{"compound": "Ga2AlPAs2", "space_group": "P3m1", "method": "GLLB-SC", "calculated energy gap [eV]": 1.50}
{"compound": "WC-type niobium mononitride", "space_group": "P-6m2", "system": "(0001)-plane biaxial strain: +0.5%", "measured": "unstrained NbN (P-6m2): volume 10.44 Å³/atom (diffraction)", "method": "LDA", "V/N [Å^3/atom]": 10.6}
{"compound": "MnAsP4", "space_group": "Pna21", "method": "PBE", "formation energy per atom [eV/atom]": 0.01}
{"compound": "ordered AlAs0.5P0.5", "space_group": "P3m1", "method": "GFN1-xTB (tight binding)", "V/N [Å^3/atom]": 21.5}
{"compound": "Hf3Zr2N5", "space_group": "R-3m", "system": "-1% biaxial strain in the (0001) plane", "method": "WC", "DOS within ~0.2 eV of EF [states/eV per atom]": 0.331}
{"compound": "AlBN2", "space_group": "P3m1", "system": "uniaxially strained by +1.2% along [0001]", "method": "PBE", "ΔE vs. the undeformed cell [meV atom⁻¹]": 2.233, "uniaxial tensile stress (negative in compression) [GPa]": 6.997}
{"compound": "AuMnSn", "space_group": "F-43m", "method": "PBEsol", "remark": "doubtful: it includes the strain energy of another functional's geometry", "formation energy per atom [eV/atom]": 0.00}
{"compound": "ordered Hf0.5Ti0.5Si", "space_group": "P21/m", "system": "(001)-plane biaxial strain: +0.8%", "method": "PBEsol", "DOS within ~0.2 eV of EF [states/eV per atom]": 0.273, "ΔE vs. the undeformed cell [meV atom⁻¹]": 1.691, "mean in-plane stress σ∥ (positive = tensile) [GPa]": 2.279}